First-principles data

We ran r²SCAN on SrCo3Ga2 (P6/mmm, #191) and found that its site-resolved magnetic moment (Sr) is -0.12 μB, its site-resolved magnetic moment (Co) is 1.45 μB and its site-resolved magnetic moment (Ga) is -0.05 μB.
We ran r²SCAN+rVV10 on Tl2Mn2InSe6 (C2/m, #12) and found that its site-resolved magnetic moment (Mn) is 3.72 μB and its site-resolved magnetic moment (In) is 0.04 μB.
When FeRhPd6 (P4/mmm, #123) is calculated with r²SCAN, the site-resolved magnetic moment (Fe) is 3.56 μB and the site-resolved magnetic moment (Rh) is 1.09 μB.
When Ba3LaCd4 (P4/mmm) is calculated with r²SCAN, the site-resolved magnetic moment (La) is 0.12 μB.
We ran r²SCAN+rVV10 on Cr4TiTe8 (P-3m1, #164) and found that its site-resolved magnetic moment (Ti) is -0.23 μB.
When AgCuSbO4 (Imma, #74) is calculated with r²SCAN+U, the site-resolved magnetic moment (Cu) is 0.67 μB.
When TiMnRu2 (P4/mmm, #123) is calculated with r²SCAN, the site-resolved magnetic moment (Ti) is -0.10 μB and the site-resolved magnetic moment (Mn) is 3.48 μB.
We ran r²SCAN+U on Y2FeCrO6 (P2_1/c, #14) and found that its site-resolved magnetic moment (Fe) is 3.97 μB and its site-resolved magnetic moment (Cr) is -2.33 μB.
When LiMnBr4 (P2/m, #10) is calculated with r²SCAN+U+rVV10, the site-resolved magnetic moment (Mn) is 4.04 μB.
We ran r²SCAN on AmMoO5 (P21/c) and found that its site-resolved magnetic moment (Am) is 4.58 μB.
We ran r²SCAN+U on MnSbO4 (Pbcn, #60) and found that its site-resolved magnetic moment (Mn) is 3.39 μB.
We ran r²SCAN on GdCu4Au (F-43m, #216) and found that its site-resolved magnetic moment (Gd) is 7.06 μB.
We ran r²SCAN+U on Ca2CrRuO6 (C2/m, #12) and found that its site-resolved magnetic moment (Cr) is 2.25 μB and its site-resolved magnetic moment (Ru) is -1.47 μB.
When Zr2TiPdN (P4/mmm) is calculated with r²SCAN, the site-resolved magnetic moment (Zr) is 0.04 μB and the site-resolved magnetic moment (Ti) is 0.37 μB.
When La2MgCo (P4/mmm) is calculated with r²SCAN, the site-resolved magnetic moment (La) is -0.14 μB, the site-resolved magnetic moment (Mg) is 0.11 μB and the site-resolved magnetic moment (Co) is 1.58 μB.
We ran r²SCAN+U on Mg30NiMnO32 (P4/mmm) and found that its site-resolved magnetic moment (Ni) is -1.66 μB and its site-resolved magnetic moment (Mn) is 4.17 μB.
When Na3PuBr7 (Cm, #8) is calculated with r²SCAN+rVV10, the site-resolved magnetic moment (Pu) is 4.03 μB.
We ran r²SCAN on Rb4SrPu3O12 (Im-3m, #229) and found that its site-resolved magnetic moment (Pu) is 1.95 μB.
When CaFe4Ga8 (I4/mmm, #139) is calculated with r²SCAN, the site-resolved magnetic moment (Ca) is -0.04 μB and the site-resolved magnetic moment (Fe) is 2.40 μB.
We ran r²SCAN on Nb3Fe8Ga (P3m1, #156) and found that its site-resolved magnetic moment (Ga) is -0.07 μB.
When NiPt (C2/m, #12) is calculated with r²SCAN, the site-resolved magnetic moment (Ni) is 0.95 μB and the site-resolved magnetic moment (Pt) is 0.38 μB. When Ni0.5Pt0.5 (alloy, Fm-3m) is measured, the ordered moment is 0.28 μB (for Ni, magnetic diffuse neutron scattering) and the ordered moment is 0.17 μB (for Pt, magnetic diffuse neutron scattering).
We ran r²SCAN on AgMnSe2 (R3m, #160) and found that its site-resolved magnetic moment (Mn) is 3.98 μB.
We ran r²SCAN+rVV10 on C16H16CuN4O8 (P-1, #2) and found that its site-resolved magnetic moment (Cu) is 0.70 μB.
We ran r²SCAN+U on Cs2NiCo3F12 (C2/m, #12) and found that its site-resolved magnetic moment (Ni) is -1.71 μB.
When La2YRh (Cmcm) is calculated with r²SCAN, the site-resolved magnetic moment (La) is 0.07 μB.
We ran r²SCAN on PaCm2O6 (Immm, #71) and found that its site-resolved magnetic moment (Pa) is 0.05 μB and its Cm local moment m_Cm is 6.16 μB.
We ran r²SCAN+U on Ba2CoF6 (Cmce, #64) and found that its site-resolved magnetic moment (Co) is 2.64 μB.
We ran r²SCAN on Fr2AmF6 (P-3m1) and found that its site-resolved magnetic moment (Am) is 4.49 μB.
We ran r²SCAN+U+rVV10 on C14H28CoNa2O20 (P-1, #2) and found that its site-resolved magnetic moment (Co) is 2.62 μB.
We ran r²SCAN on VMnNi14 (P4/mmm, #123) and found that its site-resolved magnetic moment (V) is -0.90 μB and its site-resolved magnetic moment (Mn) is 3.56 μB.
We ran r²SCAN on MgFePd14 (P4/mmm, #123) and found that its site-resolved magnetic moment (Fe) is 3.61 μB.
When K3CeV2O8 (P-3m1, #164) is calculated with r²SCAN+U, the site-resolved magnetic moment (Ce) is 0.94 μB.